First-principles data

We ran BLYP on magnesium oxide and found that its V/N is 9.8 A^3/atom. Experiment gives it a volume of 9.34 Å³/atom (296 K, diffraction).